Relaxed structures from a DFT study of Na on Al's site in AlSb (F-43m)

They can include metastable forms and reference structures, such as a clean host or a free molecule. Learned potentials proposed many of the starting structures, and made any amorphous part.

A periodic cell (Al26NaSb27, charge -2), relaxed in r2SCAN+rVV10:
54
Lattice="9.2372 0 -9.2372 0 9.2372 -9.2372 9.2372 9.2372 0" pbc="T T T"
Al 12.259 12.273 -18.428
Al 15.376 15.389 -18.404
Sb 10.694 10.735 -17.018
Sb 13.814 13.817 -16.957
Sb 16.816 16.84 -16.794
Al 12.257 9.33 -15.454
Al 9.285 12.271 -15.451
Al 15.373 12.323 -15.379
Al 12.317 15.372 -15.39
Al 18.43 15.391 -15.365
Al 15.382 18.453 -15.368
Sb 10.777 7.724 -13.879
Sb 13.841 10.75 -13.867
Sb 7.691 10.806 -13.866
Sb 10.751 13.816 -13.893
Sb 13.856 16.94 -13.859
Sb 16.95 13.831 -13.833
Al 9.208 3.078 -12.283
Al 12.32 6.211 -12.302
Al 9.231 9.251 -12.33
Al 15.43 9.335 -12.278
Al 12.33 12.323 -12.333
Al 6.176 12.35 -12.298
Al 9.302 15.388 -12.333
Al 15.392 15.379 -12.319
Al 12.347 18.453 -12.332
Sb 10.936 16.821 -10.905
Sb 10.793 4.633 -10.779
Sb 7.694 7.704 -10.78
Sb 13.895 7.726 -10.76
Sb 4.609 10.807 -10.782
Sb 10.779 10.788 -10.775
Sb 16.944 10.835 -10.766
Sb 13.883 13.827 -10.759
Sb 7.711 13.906 -10.759
Al 6.191 3.075 -9.261
Al 12.354 15.384 -9.274
Na 9.164 18.189 -9.337
Al 9.24 6.159 -9.232
Al 6.144 9.252 -9.242
Al 12.337 9.256 -9.224
Al 9.243 12.338 -9.228
Sb 7.695 4.632 -7.677
Sb 4.598 7.724 -7.694
Sb 10.785 7.709 -7.689
Sb 7.696 10.788 -7.691
Sb 13.875 10.804 -7.678
Sb 10.778 13.9 -7.694
Al 3.077 3.108 -6.155
Al 6.172 6.21 -6.149
Al 9.249 9.255 -6.135
Sb 4.625 4.658 -4.609
Sb 7.712 7.728 -4.576
Sb 10.793 10.803 -4.595

A periodic cell (Al26NaSb27, charge +2), relaxed in r2SCAN+rVV10:
54
Lattice="9.2372 0 -9.2372 0 9.2372 -9.2372 9.2372 9.2372 0" pbc="T T T"
Sb 10.583 10.663 -17.13
Sb 13.77 13.748 -16.935
Sb 16.438 16.673 -16.443
Al 12.23 9.328 -15.481
Al 15.384 12.308 -15.378
Al 9.23 6.175 -15.267
Sb 13.851 10.755 -13.861
Sb 10.773 13.75 -13.943
Sb 13.861 16.803 -13.858
Sb 10.777 7.777 -13.843
Sb 7.712 10.865 -13.779
Sb 16.936 13.769 -13.778
Al 12.325 6.231 -12.319
Al 9.232 9.27 -12.288
Al 15.459 9.315 -12.251
Al 12.33 12.308 -12.331
Al 6.225 6.133 -12.25
Sb 11.267 16.668 -11.277
Sb 10.806 4.68 -10.784
Sb 7.719 7.723 -10.755
Sb 13.85 7.769 -10.767
Sb 10.768 10.828 -10.764
Sb 4.699 10.865 -10.759
Sb 13.928 13.773 -10.778
Sb 7.749 13.993 -10.723
Sb 17.064 10.739 -10.64
Al 12.204 3.01 -9.269
Na 9.21 17.44 -9.266
Al 6.25 3.049 -9.168
Al 3.202 6.179 -9.237
Al 9.241 6.162 -9.233
Al 15.264 6.151 -9.22
Al 6.191 9.271 -9.237
Al 12.292 9.269 -9.232
Al 9.241 12.369 -9.232
Sb 7.691 4.681 -7.665
Sb 10.768 7.72 -7.708
Sb 4.635 7.778 -7.694
Sb 7.715 10.827 -7.7
Sb 13.777 10.864 -7.704
Sb 10.727 13.999 -7.743
Al 9.212 3.007 -6.273
Al 3.049 3.233 -6.182
Al 12.26 6.118 -6.216
Al 9.248 9.267 -6.178
Al 6.156 6.232 -6.145
Al 6.037 0.241 -6.03
Sb 10.773 10.858 -4.688
Sb 4.62 4.701 -4.616
Sb 7.708 7.771 -4.621
Al 3.217 0.235 -3.197
Al 9.253 6.146 -3.213
Al 0.062 3.043 -2.981
Al 6.189 3.231 -3.049

A periodic cell (Al26NaSb27, charge -1, net moment 1 μB), relaxed in r2SCAN+rVV10 with forces of up to 0.14 eV/Å left:
54
Lattice="9.2372 0 -9.2372 0 9.2372 -9.2372 9.2372 9.2372 0" pbc="T T T"
Al 12.184 12.21 -18.429
Sb 10.575 10.563 -17.133
Sb 13.751 13.777 -16.96
Sb 16.624 16.709 -16.61
Al 12.235 9.334 -15.479
Al 9.288 12.216 -15.523
Al 15.363 12.337 -15.388
Al 9.223 6.138 -15.301
Sb 10.754 13.785 -13.955
Sb 10.783 7.738 -13.856
Sb 13.824 10.764 -13.888
Sb 13.846 16.948 -13.866
Sb 7.712 10.837 -13.839
Sb 16.931 13.807 -13.799
Al 6.162 6.169 -12.313
Al 12.315 6.203 -12.298
Al 9.233 9.259 -12.315
Al 15.42 9.352 -12.291
Al 12.325 12.338 -12.349
Al 18.429 12.285 -12.244
Sb 11.081 16.734 -11.061
Sb 10.786 4.626 -10.779
Sb 7.698 7.719 -10.774
Sb 13.87 7.746 -10.773
Sb 4.637 10.837 -10.765
Sb 10.775 10.818 -10.779
Sb 13.911 13.81 -10.781
Sb 7.719 13.941 -10.759
Sb 17.013 10.713 -10.697
Na 9.027 17.716 -9.419
Al 6.231 3.052 -9.284
Al 3.173 6.142 -9.254
Al 15.293 6.124 -9.203
Al 9.235 6.155 -9.242
Al 6.16 9.261 -9.239
Al 12.315 9.267 -9.233
Al 9.241 12.359 -9.233
Sb 7.698 4.627 -7.688
Sb 4.621 7.738 -7.689
Sb 10.767 7.721 -7.708
Sb 7.698 10.816 -7.697
Sb 13.842 10.846 -7.714
Sb 10.77 13.933 -7.708
Al 3.073 3.15 -6.165
Al 6.179 6.203 -6.156
Al 12.299 6.157 -6.177
Al 9.244 9.267 -6.156
Al 6.107 0.114 -6.11
Sb 4.625 4.673 -4.611
Sb 7.703 7.747 -4.601
Sb 10.767 10.844 -4.631
Al 9.281 6.135 -3.175
Al 3.128 0.107 -3.127
Al 6.178 3.151 -3.061

A periodic cell (Al63NaSb64, charge -1, net moment 1 μB), relaxed in r2SCAN+rVV10:
128
Lattice="-12.3163 0 12.3163 0 12.3163 12.3163 -12.3163 12.3163 0" pbc="T T T"
Al -9.158 9.167 0.031
Al -3.07 6.132 3.07
Al -9.234 6.175 3.076
Sb -4.623 4.615 4.625
Sb -7.697 7.712 4.621
Sb -10.783 10.783 4.595
Sb -13.857 13.856 4.604
Al -9.253 9.256 6.148
Al -18.452 12.309 6.144
Al -12.326 12.307 6.144
Al -12.319 18.416 6.121
Al -9.236 3.083 6.161
Al -12.313 6.139 6.181
Al -6.159 6.165 6.157
Al -15.392 9.221 6.169
Al -6.148 12.3 6.153
Al -15.393 15.38 6.153
Al -9.232 15.372 6.153
Sb -7.701 4.632 7.7
Sb -10.776 7.706 7.699
Sb -4.623 7.713 7.694
Sb -13.858 10.774 7.705
Sb -7.707 10.779 7.699
Sb -10.79 13.848 7.696
Sb -16.942 13.855 7.703
Sb -13.868 16.928 7.699
Al -9.172 0.065 9.172
Al -6.161 3.086 9.238
Al -3.078 6.174 9.232
Al -18.464 9.224 9.245
Al -12.32 9.233 9.246
Al -0.034 9.167 9.156
Al -6.154 9.257 9.246
Al -15.398 12.314 9.24
Al -9.244 12.32 9.243
Al -12.325 15.387 9.236
Al -6.148 15.371 9.235
Al -9.235 18.453 9.238
Al -9.252 6.16 9.25
Sb -10.772 4.592 10.771
Sb -13.85 7.68 10.781
Sb -7.698 7.705 10.773
Sb -16.926 10.767 10.784
Sb -10.779 10.776 10.789
Sb -4.597 10.781 10.776
Sb -7.694 13.846 10.789
Sb -20.008 13.877 10.796
Sb -13.86 13.852 10.789
Sb -16.932 16.945 10.767
Sb -10.778 16.918 10.782
Sb -13.865 20.022 10.793
Na -12.133 24.209 12.168
Al -12.314 6.12 12.315
Al -6.178 6.14 12.313
Al -15.388 9.218 12.32
Al -9.237 9.23 12.325
Al -18.473 12.308 12.311
Al -12.319 12.31 12.331
Al -6.141 12.305 12.324
Al -15.398 15.406 12.317
Al -9.231 15.386 12.327
Al -6.116 18.415 12.319
Al -12.311 18.475 12.31
Al -21.582 15.376 12.374
Al -15.431 21.534 12.367
Sb -23.108 13.828 13.82
Sb -16.938 13.863 13.85
Sb -20.013 16.926 13.847
Sb -13.854 4.585 13.857
Sb -16.93 7.679 13.855
Sb -10.779 7.679 13.851
Sb -20.018 10.796 13.869
Sb -13.859 10.766 13.866
Sb -7.696 10.773 13.863
Sb -10.777 13.853 13.87
Sb -4.604 13.856 13.855
Sb -13.855 16.945 13.858
Sb -7.697 16.93 13.868
Sb -16.972 19.969 13.858
Sb -10.795 20.023 13.863
Sb -13.967 22.987 13.958
Al -18.472 9.235 15.38
Al -12.314 9.216 15.393
Al -15.393 12.327 15.393
Al -9.229 12.312 15.406
Al -21.582 12.385 15.377
Al -24.589 15.346 15.354
Al -18.485 15.389 15.402
Al -12.315 15.405 15.401
Al -6.15 15.383 15.392
Al -21.556 18.452 15.393
Al -15.404 18.471 15.408
Al -18.48 21.535 15.396
Al -12.373 21.538 15.426
Al -15.406 24.614 15.404
Sb -13.853 7.678 16.93
Sb -16.921 10.763 16.919
Sb -10.776 10.764 16.93
Sb -19.995 13.833 16.948
Sb -13.848 13.859 16.94
Sb -7.69 13.855 16.947
Sb -23.093 16.894 16.916
Sb -16.934 16.916 16.941
Sb -10.766 16.945 16.934
Sb -20.019 19.993 16.935
Sb -16.938 23.072 16.939
Sb -13.856 19.971 16.975
Al -15.382 9.234 18.469
Al -12.308 12.305 18.473
Al -15.396 15.387 18.489
Al -18.476 18.457 18.479
Al -21.556 21.538 18.47
Sb -13.87 10.796 20.014
Sb -16.941 13.832 20.001
Sb -10.795 13.874 20.008
Sb -20.013 16.91 20.017
Sb -13.844 16.923 20.019
Sb -23.094 19.945 19.961
Sb -16.932 19.994 20.023
Sb -19.981 23.08 19.986
Al -15.37 12.383 21.587
Al -12.376 15.366 21.59
Al -15.39 18.451 21.558
Sb -22.733 22.748 22.729
Sb -13.806 13.808 23.125
Sb -16.909 16.89 23.096
Sb -19.956 19.946 23.095
Al -15.345 15.339 24.589

A periodic cell (Al63NaSb64, charge -1, net moment 1 μB), relaxed in r2SCAN+rVV10:
128
Lattice="-12.3163 0 12.3163 0 12.3163 12.3163 -12.3163 12.3163 0" pbc="T T T"
Al -3.109 0.037 3.104
Al -9.237 6.17 3.078
Al -12.313 9.191 3.136
Sb -4.62 4.627 4.612
Sb -7.697 7.704 4.619
Sb -10.766 10.788 4.608
Sb -13.844 13.873 4.613
Al -0.003 6.119 6.123
Al -12.327 12.304 6.145
Al -3.087 3.074 6.15
Al -6.158 6.163 6.157
Al -9.254 9.234 6.156
Al -6.165 12.29 6.15
Sb -7.702 4.627 7.695
Sb -10.787 7.68 7.691
Sb -4.619 7.708 7.694
Sb -13.862 10.768 7.695
Sb -7.71 10.761 7.702
Sb -16.945 13.848 7.688
Sb -10.785 13.851 7.684
Sb -13.874 16.937 7.689
Al -9.217 0.026 9.212
Al -6.167 3.073 9.231
Al -9.256 6.145 9.246
Al -3.082 6.169 9.235
Al -12.324 9.221 9.232
Al -6.16 9.238 9.248
Al -15.404 12.311 9.229
Al -9.242 12.321 9.233
Al -12.322 15.397 9.22
Sb -10.78 4.586 10.771
Sb -13.858 7.679 10.775
Sb -7.707 7.687 10.776
Sb -16.939 10.768 10.769
Sb -10.786 10.775 10.765
Sb -4.614 10.792 10.764
Sb -20.021 13.87 10.786
Sb -13.864 13.862 10.764
Sb -7.704 13.86 10.777
Sb -16.943 16.934 10.761
Sb -10.786 16.937 10.767
Sb -13.856 20.023 10.775
Al -12.323 6.121 12.309
Al -6.193 6.117 12.312
Al -21.498 9.198 12.307
Al -15.398 9.224 12.307
Al -9.251 9.228 12.309
Al -3.142 9.194 12.312
Al -18.489 12.304 12.306
Al -12.325 12.318 12.303
Al -6.161 12.31 12.315
Al -15.408 15.395 12.309
Al -9.24 15.405 12.314
Al -6.142 18.44 12.306
Al -12.319 18.478 12.313
Na -12.346 24.289 12.315
Al -21.598 15.357 12.369
Sb -16.941 7.685 13.845
Sb -10.789 7.685 13.843
Sb -13.86 10.775 13.844
Sb -7.712 10.774 13.848
Sb -23.127 13.812 13.826
Sb -16.945 13.849 13.844
Sb -10.786 13.861 13.845
Sb -4.621 13.868 13.835
Sb -13.865 16.938 13.847
Sb -16.99 19.965 13.849
Sb -10.777 20.023 13.849
Sb -13.862 4.587 13.852
Sb -20.026 10.786 13.866
Sb -20.032 16.91 13.851
Sb -7.7 16.938 13.862
Sb -14.09 22.855 14.09
Al -15.387 6.148 15.374
Al -9.244 6.147 15.386
Al -18.476 9.236 15.38
Al -12.323 9.227 15.383
Al -6.171 9.231 15.384
Al -15.396 12.319 15.388
Al -9.244 12.321 15.388
Al -21.574 12.385 15.373
Al -24.577 15.361 15.353
Al -18.485 15.382 15.395
Al -12.319 15.404 15.391
Al -6.155 15.393 15.39
Al -15.406 18.473 15.392
Sb -13.859 7.685 16.926
Sb -16.928 10.763 16.921
Sb -10.784 10.773 16.919
Sb -20 13.835 16.945
Sb -13.852 13.858 16.928
Sb -7.702 13.858 16.93
Sb -23.095 16.914 16.917
Sb -16.94 16.923 16.926
Sb -10.768 16.935 16.93
Sb -20.023 20.005 16.925
Sb -16.949 23.083 16.939
Sb -13.861 19.966 16.973
Al -15.381 9.241 18.472
Al -9.248 9.23 18.461
Al -12.316 12.309 18.472
Al -6.168 12.31 18.466
Al -21.551 15.383 18.459
Al -15.41 15.38 18.474
Al -9.242 15.391 18.479
Al -12.325 18.435 18.49
Al -18.483 18.461 18.466
Al -15.399 21.541 18.475
Sb -13.864 10.791 20.022
Sb -16.96 13.831 19.989
Sb -10.794 13.865 20.013
Sb -20.023 16.922 20.007
Sb -13.864 16.914 20.012
Sb -23.099 19.964 19.958
Sb -16.94 19.996 20.01
Sb -20.011 23.084 19.999
Al -12.309 9.195 21.494
Al -18.475 15.382 21.537
Al -21.556 18.472 21.541
Al -15.399 18.456 21.55
Al -18.476 21.541 21.548
Al -15.385 12.384 21.563
Al -12.375 15.368 21.575
Sb -22.886 22.877 22.881
Sb -13.859 13.847 23.09
Sb -16.938 16.916 23.086
Sb -19.977 19.966 23.086
Al -15.373 15.371 24.572

A periodic cell (Al26NaSb27, charge -1, net moment 1 μB), relaxed in r2SCAN+rVV10 with forces of up to 0.15 eV/Å left:
54
Lattice="9.2372 0 -9.2372 0 9.2372 -9.2372 9.2372 9.2372 0" pbc="T T T"
Al 12.168 12.183 -18.423
Al 15.314 15.371 -18.401
Sb 10.512 10.488 -17.208
Sb 13.755 13.761 -16.96
Sb 16.684 16.76 -16.622
Al 12.204 9.327 -15.512
Al 9.293 12.18 -15.55
Al 15.364 12.32 -15.387
Al 9.232 6.142 -15.298
Sb 10.756 13.759 -13.967
Sb 13.807 10.743 -13.909
Sb 13.851 16.933 -13.87
Sb 10.797 7.731 -13.844
Sb 7.721 10.838 -13.825
Sb 16.928 13.811 -13.816
Al 12.327 12.32 -12.354
Al 9.315 15.367 -12.408
Al 9.204 3.077 -12.259
Al 6.168 6.163 -12.311
Al 12.338 6.209 -12.281
Al 9.241 9.251 -12.309
Al 15.419 9.365 -12.294
Sb 11.112 16.744 -11.049
Sb 10.797 4.629 -10.772
Sb 7.709 7.706 -10.771
Sb 13.894 7.752 -10.753
Sb 4.653 10.839 -10.756
Sb 10.786 10.804 -10.772
Sb 13.899 13.81 -10.789
Sb 16.989 10.778 -10.722
Sb 7.743 13.953 -10.737
Na 8.822 17.608 -9.684
Al 6.214 3.077 -9.269
Al 3.182 6.138 -9.242
Al 9.243 6.15 -9.232
Al 6.172 9.252 -9.239
Al 12.33 9.268 -9.219
Al 9.256 12.35 -9.224
Sb 7.703 4.628 -7.678
Sb 4.634 7.734 -7.684
Sb 10.777 7.719 -7.701
Sb 7.708 10.806 -7.693
Sb 13.854 10.847 -7.696
Sb 10.778 13.931 -7.698
Al 3.084 3.155 -6.153
Al 12.303 6.14 -6.178
Al 6.117 0.11 -6.093
Al 6.194 6.21 -6.139
Al 9.26 9.268 -6.148
Sb 4.642 4.675 -4.598
Sb 7.724 7.753 -4.583
Sb 10.778 10.847 -4.62
Al 3.154 0.112 -3.13
Al 6.199 3.164 -3.041

A periodic cell (Al26NaSb27, charge +2), relaxed in HSE06:
54
Lattice="9.2372 0 -9.2372 0 9.2372 -9.2372 9.2372 9.2372 0" pbc="T T T"
Al 12.211 12.213 -18.437
Sb 10.507 10.538 -17.215
Sb 13.81 13.819 -16.986
Sb 16.83 16.798 -16.725
Al 12.153 9.272 -15.574
Al 9.28 12.178 -15.541
Sb 13.733 10.775 -14.036
Sb 10.764 13.782 -14.014
Sb 16.919 13.884 -13.911
Sb 13.896 16.927 -13.916
Sb 10.834 7.734 -13.821
Sb 7.748 10.836 -13.806
Al 15.238 9.327 -12.404
Al 12.267 12.284 -12.425
Al 9.296 15.272 -12.381
Al 9.254 3.204 -12.282
Al 6.245 6.243 -12.347
Al 12.339 6.186 -12.263
Al 3.198 9.243 -12.271
Al 9.264 9.25 -12.307
Al 6.191 12.33 -12.246
Sb 16.407 11.318 -11.055
Sb 13.88 13.849 -10.951
Sb 11.287 16.418 -10.999
Sb 7.737 7.732 -10.754
Sb 10.8 10.803 -10.78
Sb 10.798 4.662 -10.711
Sb 13.866 7.76 -10.745
Sb 4.66 10.784 -10.702
Sb 7.754 13.868 -10.731
Al 9.248 6.201 -9.202
Al 6.204 9.235 -9.2
Al 12.31 9.274 -9.216
Al 9.268 12.302 -9.211
Al 6.07 3.244 -8.982
Al 3.246 6.047 -8.981
Sb 10.783 7.745 -7.668
Sb 7.732 10.784 -7.662
Sb 7.741 4.713 -7.591
Sb 4.714 7.721 -7.6
Sb 13.803 10.797 -7.618
Sb 10.814 13.768 -7.611
Al 12.329 6.156 -6.209
Al 6.139 12.33 -6.205
Al 6.212 0.126 -6.117
Al 0.131 6.175 -6.116
Al 9.257 9.26 -6.106
Al 3.084 3.052 -5.982
Al 6.207 6.199 -6.001
Sb 4.648 4.633 -4.524
Sb 7.757 7.776 -4.486
Sb 10.747 10.738 -4.467
Na 8.885 8.934 -0.892
Al 6.15 6.159 -0.022

A periodic cell (Al26NaSb27, charge +1, net moment 1 μB), relaxed in HSE06 with forces of up to 0.10 eV/Å left:
54
Lattice="9.2372 0 -9.2372 0 9.2372 -9.2372 9.2372 9.2372 0" pbc="T T T"
Sb 10.6 10.608 -17.11
Sb 13.778 13.761 -16.94
Sb 16.429 16.703 -16.433
Al 12.249 9.338 -15.462
Al 15.376 12.314 -15.374
Al 9.212 6.18 -15.252
Sb 13.853 10.753 -13.858
Sb 10.77 13.762 -13.936
Sb 13.857 16.806 -13.855
Sb 10.787 7.772 -13.836
Sb 7.716 10.88 -13.777
Sb 16.94 13.771 -13.78
Al 6.223 6.125 -12.251
Al 12.3 6.206 -12.297
Al 9.236 9.272 -12.287
Al 15.446 9.323 -12.265
Al 12.335 12.314 -12.337
Al 9.244 3.013 -12.214
Sb 11.277 16.701 -11.284
Sb 10.787 4.627 -10.771
Sb 7.72 7.723 -10.753
Sb 13.839 7.766 -10.779
Sb 10.767 10.839 -10.765
Sb 4.701 10.882 -10.752
Sb 13.928 13.772 -10.773
Sb 7.748 14.017 -10.726
Sb 17.071 10.655 -10.64
Al 3.219 6.182 -9.257
Na 9.213 17.463 -9.262
Al 6.259 3.016 -9.227
Al 12.202 2.99 -9.217
Al 9.24 6.144 -9.234
Al 15.252 6.165 -9.21
Al 6.19 9.273 -9.233
Al 12.29 9.273 -9.234
Al 9.24 12.387 -9.233
Sb 7.704 4.628 -7.684
Sb 10.761 7.722 -7.713
Sb 4.64 7.772 -7.684
Sb 7.712 10.839 -7.702
Sb 13.776 10.88 -7.71
Sb 10.728 14.025 -7.744
Al 9.258 2.988 -6.271
Al 3.046 3.249 -6.189
Al 12.257 6.117 -6.218
Al 6.179 6.206 -6.171
Al 9.243 9.272 -6.181
Al 6.029 0.265 -6.025
Sb 10.768 10.877 -4.694
Sb 4.62 4.713 -4.616
Sb 7.698 7.766 -4.632
Al 3.217 0.264 -3.201
Al 9.268 6.161 -3.224
Al 6.192 3.243 -3.045

A periodic cell (Al26NaSb27), relaxed in HSE06:
54
Lattice="9.2372 0 -9.2372 0 9.2372 -9.2372 9.2372 9.2372 0" pbc="T T T"
Al 12.188 12.204 -18.422
Sb 10.591 10.548 -17.12
Sb 13.77 13.762 -16.954
Sb 16.443 16.747 -16.443
Al 12.253 9.348 -15.458
Al 9.288 12.201 -15.522
Al 15.368 12.328 -15.369
Al 9.181 6.188 -15.246
Sb 13.853 10.747 -13.859
Sb 10.756 13.76 -13.943
Sb 13.854 16.827 -13.853
Sb 10.787 7.768 -13.836
Sb 7.716 10.89 -13.777
Sb 16.953 13.764 -13.771
Al 6.213 6.116 -12.258
Al 12.284 6.197 -12.281
Al 9.236 9.274 -12.288
Al 15.453 9.351 -12.257
Al 12.341 12.326 -12.344
Al 18.426 12.212 -12.192
Sb 11.272 16.743 -11.272
Sb 10.772 4.593 -10.769
Sb 7.717 7.718 -10.756
Sb 13.84 7.767 -10.784
Sb 10.767 10.85 -10.766
Sb 13.938 13.762 -10.758
Sb 4.701 10.894 -10.748
Sb 7.747 14.046 -10.728
Sb 17.112 10.56 -10.601
Al 3.228 6.187 -9.289
Al 15.52 12.211 -9.286
Na 9.223 17.443 -9.255
Al 9.238 6.13 -9.235
Al 15.251 6.182 -9.184
Al 6.189 9.275 -9.232
Al 12.292 9.275 -9.235
Al 9.24 12.407 -9.233
Sb 7.705 4.591 -7.7
Sb 10.76 7.72 -7.715
Sb 4.64 7.767 -7.684
Sb 7.712 10.85 -7.701
Sb 13.778 10.897 -7.719
Sb 10.729 14.052 -7.744
Al 3.04 3.261 -6.196
Al 12.261 6.115 -6.213
Al 6.195 6.197 -6.186
Al 9.243 9.274 -6.178
Al 6.036 0.278 -6.039
Sb 10.76 10.894 -4.692
Sb 4.621 4.724 -4.616
Sb 7.691 7.768 -4.631
Al 3.203 0.281 -3.192
Al 9.294 6.181 -3.225
Al 6.198 3.256 -3.038

A periodic cell (Al26NaSb27, charge -1, net moment 1 μB), relaxed in HSE06:
54
Lattice="9.2372 0 -9.2372 0 9.2372 -9.2372 9.2372 9.2372 0" pbc="T T T"
Al 12.222 12.257 -18.419
Sb 10.647 10.655 -17.065
Sb 13.787 13.806 -16.944
Sb 16.635 16.731 -16.629
Al 12.26 9.347 -15.451
Al 9.293 12.255 -15.488
Al 15.371 12.337 -15.374
Al 9.214 6.148 -15.3
Sb 10.786 7.748 -13.859
Sb 13.851 10.761 -13.86
Sb 10.766 13.806 -13.923
Sb 13.854 16.941 -13.855
Sb 7.711 10.846 -13.839
Sb 16.94 13.813 -13.794
Al 6.171 6.164 -12.302
Al 12.302 6.204 -12.293
Al 9.236 9.268 -12.315
Al 15.444 9.352 -12.265
Al 12.336 12.336 -12.339
Al 18.42 12.274 -12.231
Sb 11.093 16.722 -11.082
Sb 10.776 4.622 -10.772
Sb 7.703 7.728 -10.77
Sb 13.866 7.751 -10.778
Sb 4.637 10.848 -10.76
Sb 10.778 10.821 -10.776
Sb 13.918 13.81 -10.769
Sb 7.715 13.939 -10.757
Sb 17.045 10.687 -10.666
Al 3.177 6.144 -9.253
Al 15.481 12.272 -9.286
Na 9.207 17.796 -9.277
Al 15.304 6.143 -9.209
Al 9.238 6.162 -9.236
Al 6.16 9.269 -9.236
Al 12.318 9.271 -9.231
Al 9.241 12.362 -9.232
Sb 7.703 4.622 -7.695
Sb 4.619 7.748 -7.685
Sb 10.771 7.729 -7.701
Sb 7.699 10.822 -7.692
Sb 13.844 10.848 -7.709
Sb 10.765 13.941 -7.707
Al 3.07 3.157 -6.166
Al 6.183 6.202 -6.168
Al 12.301 6.161 -6.171
Al 9.244 9.271 -6.153
Al 6.108 0.113 -6.104
Sb 4.621 4.687 -4.614
Sb 7.697 7.751 -4.605
Sb 10.765 10.85 -4.627
Al 9.265 6.142 -3.168
Al 3.134 0.117 -3.127
Al 6.173 3.157 -3.064

A periodic cell (Al26NaSb27, charge -1, net moment 1 μB), relaxed in HSE06:
54
Lattice="9.2372 0 -9.2372 0 9.2372 -9.2372 9.2372 9.2372 0" pbc="T T T"
Al 12.243 12.259 -18.442
Sb 10.688 10.706 -17.02
Sb 13.797 13.803 -16.951
Sb 16.572 16.637 -16.575
Al 9.306 12.297 -15.469
Al 12.285 9.34 -15.448
Al 15.387 12.33 -15.388
Al 9.251 6.121 -15.301
Sb 10.793 7.748 -13.863
Sb 13.859 10.773 -13.862
Sb 10.779 13.839 -13.906
Sb 13.87 16.941 -13.87
Sb 7.727 10.847 -13.848
Sb 16.95 13.805 -13.798
Al 6.182 6.167 -12.313
Al 12.311 6.191 -12.31
Al 9.241 9.266 -12.318
Al 15.446 9.343 -12.283
Al 12.342 12.346 -12.342
Al 18.44 12.26 -12.244
Sb 10.963 16.829 -10.956
Sb 10.783 4.621 -10.785
Sb 7.712 7.723 -10.775
Sb 13.863 7.749 -10.792
Sb 4.632 10.824 -10.78
Sb 10.786 10.822 -10.785
Sb 13.909 13.839 -10.78
Sb 7.723 13.922 -10.78
Sb 17.016 10.711 -10.687
Al 15.3 6.117 -9.255
Al 3.147 6.169 -9.286
Al 15.469 12.3 -9.301
Al 9.246 6.158 -9.242
Al 6.16 9.263 -9.245
Al 12.319 9.268 -9.239
Al 9.243 12.356 -9.239
Na 9.119 17.928 -9.123
Sb 7.702 4.631 -7.699
Sb 4.616 7.738 -7.7
Sb 10.777 7.725 -7.709
Sb 7.707 10.808 -7.704
Sb 13.85 10.848 -7.726
Sb 10.782 13.925 -7.721
Al 3.073 3.139 -6.169
Al 6.181 6.207 -6.172
Al 12.314 6.165 -6.18
Al 9.248 9.264 -6.156
Al 6.115 0.125 -6.113
Sb 4.627 4.672 -4.627
Sb 7.706 7.742 -4.608
Sb 10.784 10.823 -4.625
Al 3.119 0.056 -3.114
Al 6.171 3.139 -3.073
Al 9.29 6.169 -3.139

A periodic cell (Al26NaSb27, net moment 2 μB), relaxed in HSE06:
54
Lattice="9.2372 0 -9.2372 0 9.2372 -9.2372 9.2372 9.2372 0" pbc="T T T"
Sb 10.661 10.697 -17.049
Sb 13.799 13.815 -16.937
Sb 16.613 16.661 -16.607
Al 12.263 9.349 -15.447
Al 15.384 12.335 -15.383
Al 9.275 6.135 -15.298
Sb 10.795 7.76 -13.852
Sb 13.849 10.785 -13.863
Sb 10.774 13.817 -13.913
Sb 13.857 16.935 -13.855
Sb 7.716 10.836 -13.843
Sb 16.932 13.831 -13.806
Al 9.23 3.07 -12.25
Al 6.177 6.179 -12.296
Al 12.315 6.204 -12.306
Al 9.235 9.269 -12.311
Al 15.426 9.337 -12.285
Al 12.327 12.335 -12.329
Sb 11.103 16.662 -11.097
Sb 10.788 4.651 -10.772
Sb 7.708 7.731 -10.767
Sb 13.86 7.756 -10.782
Sb 4.631 10.836 -10.756
Sb 10.783 10.812 -10.776
Sb 13.904 13.829 -10.779
Sb 7.71 13.897 -10.763
Sb 16.993 10.764 -10.718
Al 15.3 6.123 -9.26
Na 9.18 17.832 -9.293
Al 12.232 3.039 -9.206
Al 6.225 3.07 -9.24
Al 3.176 6.137 -9.197
Al 9.241 6.175 -9.232
Al 6.163 9.268 -9.238
Al 12.317 9.269 -9.227
Al 9.242 12.339 -9.232
Sb 7.703 4.651 -7.684
Sb 10.776 7.729 -7.697
Sb 4.623 7.761 -7.676
Sb 7.699 10.812 -7.691
Sb 13.85 10.834 -7.705
Sb 10.773 13.9 -7.701
Al 9.27 3.039 -6.24
Al 3.084 3.133 -6.152
Al 6.169 6.204 -6.156
Al 12.303 6.167 -6.171
Al 9.248 9.269 -6.156
Al 6.106 0.104 -6.094
Sb 4.622 4.674 -4.614
Sb 7.694 7.757 -4.613
Sb 10.77 10.833 -4.622
Al 9.215 6.121 -3.174
Al 3.143 0.103 -3.13
Al 6.16 3.131 -3.076
